DFT results

PBEsol predicts that alpha-anhydrous magnesium sulfate has a maximum distance from O to its first-shell neighbors of 1.506 Å.
PBEsol predicts that WTiGe [P$\bar{6}$2m, #189] (-0.5% isotropic strain within the (11$\bar{2}$0) plane) has an average DOS within approximately ±0.2 eV of the Fermi level of 0.872 states/eV per atom, an energy relative to the unstrained structure of 0.693 meV/atom and a mean in-plane normal stress in the tension-positive convention of -1.291 GPa.
PET-MAD-S 1.6 (machine-learned potential) gives MgSrS$_{2}$ [R$\bar{3}$m, #166] (+1% axial strain in the [11$\bar{2}$0] direction) a lowest zone-centre optic mode frequency (negative when imaginary) of 132.8 cm-1.
GW (G₀W₀@PBE) predicts that α-lithium aluminium oxide [R$\bar{3}$m, #166] has a calculated bandgap energy of 9.28 eV.
LDA predicts that ordered W$_{0.75}$Mo$_{0.25}$S$_{2}$ [P$\bar{6}$m2, #187] (shear strain of +1.2% between the [0001] and [11$\bar{2}$0] directions) has a calculated direct band gap of 1.353 eV. When W0.75Mo0.25S2 (alloy, P63/mmc) is measured, the optical gap is 1.9 eV (1 layer, reflectance contrast at room temperature).
r2SCAN+D3(BJ) predicts that cubic lanthanum sesquioxide [Ia$\bar{3}$, #206] (+1.6% isotropic strain within the (111) plane) has an energy relative to the unstrained structure of 5.440 meV/atom and a mean in-plane normal stress in the tension-positive convention of 2.933 GPa.
PBE gives a 2D sheet of SbNbC$_{2}$ (uniaxially strained in-plane by -2.4%, normal to a shortest lattice vector) a reciprocal of the direction-averaged inverse hole effective mass of 0.589 mₑ.
PBEsol gives Th2N2Te [I4/mmm] a reciprocal of the direction-averaged inverse hole effective mass of 0.336 mₑ.